First-principles data

palmierite-type Nb₂Ba₃O₈ by GGA-PBE → energy of formation -3.01 eV per atom
tetragonal WSi2 (I4/mmm), Mo substituting for W, under -3.6% of biaxial strain in the (001) plane, 1 in 9 by GGA-PBEsol → substitution energy -0.53 eV
AlCuPBr (#160), isolated sheet, 1-layer slab by LDA (remark: doubtful: it includes the strain energy of another functional's geometry) → energy of formation -0.09 eV per atom
Ga2AlAsSb2 (P3m1), Cd substituting for Al, 1 in 4 by vdW-DF (remark: doubtful: it includes the strain energy of another functional's geometry) → substitution energy 1.23 eV
Co-Ni-Cu-Al compound CoNiCu₂Al₆ (#156), neutral aluminum vacancy (next to 6 Al, 4 Cu and 1 Ni), relative to the pure elements, supercell of 30 atoms by r²SCAN → defect formation energy 2.49 eV
GaAlO₃ (gallium aluminum oxide) (#8), neutral native oxygen interstitial, relative to the pure elements, supercell of 30 atoms by revPBE (remark: doubtful: it includes the strain energy of another functional's geometry) → defect formation energy 2.88 eV
In2GaAlN4 (Cm), (010) surface, 6.7 Å film by GGA-PBE → ionization potential 5.46 eV
zinc-blende HgSe (F-43m), (110) surface, 4.3 Å film by HSE06 → calculated smallest direct gap 1.881 eV [experiment: bulk HgSe (F-43m): band gap = 0.0 eV (zero-gap material)]
MgO (Fm-3m), (001) surface, 4.2 Å film by GGA-PBE → calculated smallest direct gap 3.400 eV [experiment: bulk MgO (rock-salt, Fm-3m): band gap = 7.8 eV (approximate)]
half-Heusler NiLuSb (#216), (110) slab, slab thickness = 8.7 Å by GGA-PBEsol → mean distance to the nearest neighbour 2.592 Å, distance between the film's outermost nuclei 6.769 Å, shortest distance between two atoms 2.524 Å
ZnBi₂Se₄ (zinc bismuth selenide), arsenic replacing selenium (next to 3 Zn) in a sheet, dopant: As, 6.25% by GGA-PBEsol → work function 5.43 eV
rock-salt rubidium fluoride (#225), (001) slab, slab thickness = 8.6 Å by r²SCAN → mean distance to the nearest neighbour 2.787 Å, distance between the film's outermost nuclei 5.610 Å, shortest distance between two atoms 2.770 Å
baddeleyite (zirconia) by LDA → calculated band gap 3.53 eV [experiment: band gap = 5.5 eV]
LiNa₂SbO₄ (#187), neutral lithium-on-sodium antisite defect, biaxially strained by -1% in the (0001) plane (ordered-cell indices), supercell of 32 atoms, chemical potentials of the pure elements by GGA-PBE (remark: doubtful: it includes the strain energy of another functional's geometry) → defect formation energy -0.34 eV
Cu3Ti-type SnCu₃, (100) slab, slab thickness = 4.3 Å by GGA-PBEsol → mean distance to the nearest neighbour 2.583 Å, distance between the film's outermost nuclei 2.653 Å, shortest distance between two atoms 2.521 Å
willemite-II silicon nitride, selenium replacing nitrogen, substitution level 1/16 by PBE+D3 → calculated widest gap near the Fermi level 1.989 eV, calculated gap between filled and empty levels 0.000 eV [experiment: undoped Si3N4 (amorphous): band gap = 5.0 eV (298 K)]
Hf₃VSe₈ (hafnium vanadium selenide) (#12), isolated sheet, 1-layer slab by PBE+D3(BJ) (remark: doubtful) → cleavage energy 0.48 J/m²
Pt₃S₂Se₄ (#156) by r2SCAN+D3(BJ) → density of states within about 0.4 eV of the Fermi level 0.136 states/eV per atom
Ta-Nb-Ir compound Ta₂NbIr (#225), titanium replacing niobium, substitution level 1/8 by r²SCAN → density of states within about 0.4 eV of the Fermi level 0.480 states/eV per atom
orthorhombic lead fluoride, gold replacing lead, substitution level 1/8 by LDA → net spin moment of the cell 1 μB, largest spin moment on one atom 0.564 μB
Pb2SSe (C2/m), (010) surface, 10.5 Å film by PET-OMAD-S (machine-learned potential) → surface energy 0.52 J/m²
In₂SeS (#8) by HSE06@PBE → calculated band gap 1.21 eV
SnGeO4 (Cmmm), (010) surface, 13.1 Å film by GGA-PBEsol → ionization potential 7.47 eV
TiIrBr₆ (titanium iridium bromide) (#5) by LDA → volume 24.6 Å³ per atom